First-principles data

palladium disulfide [Pbca], +0.8% isotropic strain within the (010) plane by PBE+D3(BJ) => unit cell dimension a 5.554 angstrom, unit-cell parameter b 5.563 angstrom, c 7.174 angstrom, density 5.110 g/cm3, mean NN distance 2.165 angstrom, minimum first-shell distance around Pd 2.333 angstrom [experiment: PdS2 (Pbca): a = 5.46, b = 5.541, c = 7.531 Å (powder, on the paper's own axes); unstrained PdS2 (Pbca): density 4.75 g/cm³]
EuY2S4 [I-42d] by PBE+U => unit cell dimension a 8.501 angstrom, c 8.468 angstrom
gallium antimonide [I-4m2], at 0.5 GPa by r²SCAN => unit cell dimension a 5.452 angstrom, c 3.124 angstrom, density 6.848 g/cm3, mean NN distance 2.836 angstrom, minimum first-shell distance around Ga 2.836 angstrom, maximum first-shell Ga–neighbour separation r_max 3.124 angstrom [experiment: GaSb (zincblende, F-43m) at ambient pressure: density 5.62 g/cm³]
CoPd2Au2Cu [Pm], +1% isotropic strain within the (001) plane by GGA-PBE => unit cell dimension a 4.967 angstrom, unit-cell parameter b 2.823 angstrom, c 6.567 angstrom, density 13.15 g/cm3, mean NN distance 2.623 angstrom, minimum first-shell distance around Pd 2.567 angstrom
B1 indium nitride by GGA-PBE => unit cell dimension a 4.699 angstrom, density 8.246 g/cm3, mean NN distance 2.350 angstrom [experiment: InN (hexagonal, P63mc): density 6.88 g/cm³ (298 K)]
HfGeO4 [I41/a] by GGA-PBE => unit cell dimension a 4.888 angstrom, c 10.59 angstrom, density 8.269 g/cm3, mean NN distance 1.851 angstrom, minimum first-shell distance around Ge 1.795 angstrom, maximum first-shell Ge–neighbour separation r_max 1.795 angstrom [experiment: a = 4.85, c = 10.5 Å (scheelite)]
ordered SnCdSe0.5Te1.5 [Pmm2], [001] axis strained uniaxially by +1.2% by rev-vdW-DF2 => unit cell dimension a 4.296 angstrom, unit-cell parameter b 12.33 angstrom, c 4.391 angstrom, density 6.599 g/cm3, mean NN distance 2.996 angstrom, minimum first-shell distance around Sn 2.896 angstrom
Co5Cu3 [P-6m2], +1.2% isotropic strain within the (0001) plane by GGA-PBE => unit cell dimension a 2.545 angstrom, c 16.45 angstrom, density 8.733 g/cm3, mean NN distance 2.496 angstrom, minimum first-shell distance around Cu 2.545 angstrom, maximum first-shell Cu–neighbour separation r_max 2.585 angstrom
ordered Hf0.25Zr0.75C [C2/m], -1.5% isotropic strain within the (010) plane by GGA-PBE => unit cell dimension a 10.84 angstrom, unit-cell parameter b 3.347 angstrom, c 5.663 angstrom, density 8.207 g/cm3, mean NN distance 2.308 angstrom, minimum first-shell distance around Zr 2.312 angstrom
WC-type niobium nitride by GGA-PBE => unit cell dimension a 2.960 angstrom, c 2.881 angstrom, density 8.123 g/cm3, mean NN distance 2.235 angstrom [experiment: a = 2.94, c = 2.79 Å (diffraction); NbN (B1 (NaCl), Fm-3m): density 8.43 g/cm³]
CdInTeSe [P4/mmm], [110] axis strained uniaxially by +1.5% by GGA-PBEsol => unit cell dimension a 4.207 angstrom, c 5.815 angstrom, density 6.998 g/cm3, mean NN distance 2.908 angstrom, minimum first-shell distance around In 2.908 angstrom, maximum first-shell In–neighbour separation r_max 3.002 angstrom
Ba2BiTaO6 [Amm2] by GGA-PBE => unit cell dimension a 8.395 angstrom, unit-cell parameter b 6.402 angstrom, c 6.534 angstrom, density 7.193 g/cm3, mean NN distance 2.170 angstrom
Bi2Te3 [R-3m], +1% biaxial strain in the (0001) plane by PBE+D3(BJ) => unit cell dimension a 4.422 angstrom, c 29.87 angstrom, density 7.886 g/cm3, mean NN distance 3.108 angstrom, minimum first-shell distance around Te 3.074 angstrom, maximum first-shell Te–neighbour separation r_max 3.243 angstrom [experiment: unstrained Bi2Te3 (rhombohedral, R-3m): a = 4.38, c = 30.5 Å; unstrained Bi2Te3 (tetradymite, R-3m): density 7.73 g/cm³]
Ti5Si3C [P63/mcm], +1% biaxial strain in the (0001) plane by GGA-PBEsol => unit cell dimension a 7.485 angstrom, c 5.078 angstrom, density 4.524 g/cm3, mean NN distance 2.387 angstrom, minimum first-shell distance around C 2.149 angstrom, maximum first-shell C–neighbour separation r_max 2.149 angstrom
ordered Sn0.5Ge0.5F4 [C2/m] by PBE+D3(BJ) => unit cell dimension a 9.236 angstrom, unit-cell parameter b 4.008 angstrom, c 7.945 angstrom, density 4.280 g/cm3, mean NN distance 1.858 angstrom, cell angle beta (conventional cell) 115.1 degrees
TaMoCo6 [P4/mmm], +1.5% isotropic strain within the (001) plane by GGA-PBE => unit cell dimension a 3.663 angstrom, c 7.122 angstrom, density 10.95 g/cm3, mean NN distance 2.538 angstrom, minimum first-shell distance around Ta 2.589 angstrom, maximum first-shell Ta–neighbour separation r_max 2.590 angstrom